{"formula": "SnTa₂O₆", "sg": "C2/m, no. 12", "case": "(110) surface plane, film thickness 3.5 Å", "xc": "r2SCAN meta-GGA", "remark": "doubtful: the cell's symmetry or starting geometry may have kept it from a lower structure", "computed direct gap Eg,dir [eV]": 2.853}
{"formula": "Co₄ZrGe₆", "sg": "I4̄2m, no. 121", "xc": "PET-OMat-S (machine-learned potential)", "atomic volume [Å3/atom]": 15.0}
{"formula": "PbCN₂ (lead carbodiimide)", "sg": "Pnma, no. 62", "xc": "TPSS", "computed direct gap Eg,dir [eV]": 2.086}
{"formula": "MgHg4SeTe4", "sg": "Imm2", "case": "neutral Te vacancy (site 3 of 4), 30-atom cell, from the pure elements", "xc": "DFT-LDA", "remark": "doubtful: it includes the strain energy of another functional's geometry", "formation energy E_f [eV]": 3.20}
{"formula": "PtSnNbS₆", "sg": "P3m1, no. 156", "case": "neutral tin interstitial (Snᵢ), 36 atoms/cell", "xc": "rev-vdW-DF2", "density of states N(E) averaged over approximately EF ± 0.4 eV [states/eV per atom]": 0.250}
{"formula": "Pd₅ZrAs", "sg": "P4/mmm, no. 123", "xc": "r2SCAN meta-GGA", "a-axis lattice constant [angstrom]": 4.031, "cell parameter along the c axis [angstrom]": 7.043}
{"formula": "ZnSc₃Mg", "sg": "Cmcm, no. 63", "case": "(010) surface plane, film thickness 9.5 Å", "xc": "DFT (PBEsol)", "density of states N(E) averaged over approximately EF ± 0.2 eV [states/eV per atom]": 1.354}
{"formula": "SrTiO₃ (strontium titanium trioxide)", "sg": "P2₁/m, no. 11", "case": "(100) surface plane, film thickness 5.4 Å", "xc": "DFT (PBEsol)", "IP [eV]": 5.06, "experiment": "SrTiO3 (cubic perovskite, Pm-3m): ionisation energy = 7.5 eV ((001) face, photoelectron spectroscopy)"}
{"formula": "Al₂Ni", "sg": "Immm, no. 71", "case": "(100) surface plane, film thickness 4.7 Å", "xc": "PBEsol+DMFT", "computed band gap Eg [eV]": 0.00}
{"formula": "Zn2GaNO2", "sg": "Cmc21", "xc": "DFT-LDA", "remark": "doubtful: it includes the strain energy of another functional's geometry", "enthalpy of formation [eV per atom]": -1.40}
{"formula": "cubic perovskite cesium cadmium tribromide", "sg": "Pm3̄m, no. 221", "xc": "LAK", "atomic volume [Å3/atom]": 35.1, "experiment": "volume = 30.28 Å³/atom (diffraction)"}
{"formula": "Ti6Ga2As", "sg": "P-62m", "xc": "r2SCAN meta-GGA", "a-axis lattice constant [angstrom]": 7.022, "cell parameter along the c axis [angstrom]": 3.450}